Calculated properties

## K3 Na1 Te2 (P4̄m2, no. 115)
DFT (PBE) results
bulk modulus B: 15 GPa

## Cl3 Cr1, isolated sheet
DFT (PBEsol) results
ionisation energy: 6.47 eV

## Br1 P1 Ti2 (P6̄m2, no. 187)
SevenNet-l3i5 (machine-learned potential) results
remark: doubtful: it relaxed to a cell whose proportions differ from the given one's by over 8%; without LO-TO splitting
highest Γ-point phonon frequency: 458 cm⁻¹

## Hf1 Si1 V2(110) slab (Fm3̄m, no. 225), d_slab = 6.5 Å
DFT (PBE) results
remark: doubtful
D(E) averaged from about 0.2 eV below to about 0.2 eV above EF: 1.434 states/eV per atom

## C, B_C center in a sheet, substituted fraction x = 1/54
DFT (PBE) results
work function: 5.03 eV

## Al3 In1 O6 (R3, no. 146), Ce_Al center (site 3 of 3), substituted fraction x = 1/12
DFT (PBEsol) results
M_tot per cell: 0.925 μ_B
largest local magnetic moment (spin contribution): 0.732 μ_B

## Br2 Sr1 (Pnma, no. 62), neutral Br_Sr center, 24-atom supercell
DFT (PBE) results
calculated largest energy gap near the Fermi level: 2.648 eV
calculated energy of the lowest unoccupied state relative to the highest occupied state: 0.322 eV

## TiSn3S7Se (Cm), sheet, 1 layer
PBE+D3(BJ) results
electron affinity: 5.89 eV

## Al1 O3 Y1, film with its surfaces parallel to the (112̄0) planes, ~8 Å thick, indexed on the ordered crystal's axes, outermost O replaced by S
HSE06@PBE results
electron affinity: 3.79 eV

## Al1 As3 B1 In1 (Imm2, no. 44), neutral Al_In center, 30-atom supercell
HSE06@PBE results
calculated largest energy gap near the Fermi level: 1.018 eV
calculated energy of the lowest unoccupied state relative to the highest occupied state: 1.018 eV

## RuRhGa2 (Fm-3m), (110) surface, 4.2 Å film
DFT (PBE) results
work function: 4.52 eV

## beta-GaS (P6₃/mmc, no. 194), isolated sheet, 3 layers thick
optB86b-vdW results
calculated minimum direct band gap: 1.901 eV
lab value: bulk GaS (P63/mmc): smallest direct gap 2.83 eV (single crystal, 298 K, peak position, possibly excitonic, reflection peak)

## θ-Al₂O₃(001) slab, d_slab = 5.5 Å
DFT (PBE) results
ionisation energy: 6.80 eV

## Br1 F1 N2 Ti2, neutral V_Ti center (4-fold site) in a sheet, 24-atom supercell
DFT-LDA results
remark: doubtful
ionisation energy: 7.82 eV

## Cu1 Nb1 O3 (R3̄c, no. 167)
DFT (PBEsol) results
calculated minimum direct band gap: 0.383 eV
lab value: Cu1 Nb1 O3 (C2/m): smallest direct gap 2.09 eV (powder, diffuse reflectance)

## Ge2 Se1 Sn1 Te2(112̄0) slab (P3m1, no. 156), d_slab = 4.2 Å
PET-OMAD-S (machine-learned potential) results
γ_surf: 0.24 J/m²

## double perovskite Ba₂ScNbO₆
r2SCAN meta-GGA results
calculated largest energy gap near the Fermi level: 3.216 eV
calculated energy of the lowest unoccupied state relative to the highest occupied state: 3.216 eV

## S2 Sn1(110) slab (I4̄2d, no. 122), d_slab = 12.2 Å
DFT (PBEsol) results
electron affinity: 4.97 eV
lab value: S2 Sn1 (P-3m1): electron affinity 4.2 eV

## Cd1 Cl6 Ti1 (C2, no. 5)
PBE+D3(BJ) results
average interlayer distance d: 5.786 angstrom

## Ag (Fm-3m), (111) surface, 14.4 Å film
SCC-DFTB (tight binding) results
calculated energy band gap: 0.00 eV
lab value: bulk Ag (Fm-3m): band gap 0 eV (a metal, no gap)

## Pd2GeSi (P21/m), (010) surface, 3.5 Å film
PET-OMAD-S (machine-learned potential) results
γ_surf: 1.24 J/m²

## Ge2 S1 Se1 (Pmc2₁, no. 26), isolated sheet, 4 layers thick
rVV10 results
nearest-neighbor distance averaged over all atoms: 2.515 angstrom
height difference Δz between the highest and lowest atoms: 19.14 angstrom
average interlayer distance d: 5.500 angstrom

## S2 Se2 Sn1 Zr1 (Pm, no. 6), neutral V_Se center (next to 2 Sn and 1 Zr), 24-atom supercell
PBE+D3(BJ) results
average outward movement of the atoms coordinating the defect site: 0.165 angstrom
greatest distance moved by any host atom: 0.312 angstrom

## zinc blende GaBi(110) slab, d_slab = 11.4 Å
PBE+D3(BJ) results
remark: doubtful
D(E) averaged from about 0.2 eV below to about 0.2 eV above EF: 0.056 states/eV per atom

## ZrTiO4 (I-4m2), neutral Zr vacancy, 30-atom cell
DFT-LDA results
M_tot per cell: 4 μ_B
largest local magnetic moment (spin contribution): 1.242 μ_B

## Al4 As3 P1 (Amm2, no. 38)
PW91 results
V/N: 22.8 Å^3/atom

## FeB-type LaSi (Pnma, no. 62)
PBE+D4 results
D(E) averaged from about 0.2 eV below to about 0.2 eV above EF: 0.825 states/eV per atom

## omega-Zr (P6/mmm), (0001) surface, 11.5 Å film
DFT (PBE) results
D(E) averaged from about 0.2 eV below to about 0.2 eV above EF: 1.232 states/eV per atom

## Cd1 Cu1 Sb1 (F4̄3m, no. 216), neutral Cu_Cd center, 24-atom supercell
DFT (PBE) results
average outward movement of the atoms coordinating the defect site: -0.106 angstrom
greatest distance moved by any host atom: 0.106 angstrom

## Ge1 Mg4 N8 Si2 Sn1 (P1, no. 1)
DFT (PBEsol) results
VRH shear modulus G: 84.88 GPa
E_Hill: 215.7 GPa
highest Gamma-point phonon wavenumber of the calculated cell: 872.6 cm⁻¹
mixing enthalpy with respect to P21 Mg₂GeSiN₄ and P21 Mg₂SnSiN₄: 4.992 meV per atom
Poisson's ratio νH in the Hill approximation: 0.271
vL (polycrystal): 8.156 km/s

## La1 Te2(100) slab (Pma2, no. 28), d_slab = 11.3 Å
DFT (PBEsol) results
calculated energy band gap: 0.00 eV

## Cd3 Mg1 O4(010) slab (Amm2, no. 38), d_slab = 13.0 Å
PBE0@PBE results
calculated energy band gap: 2.28 eV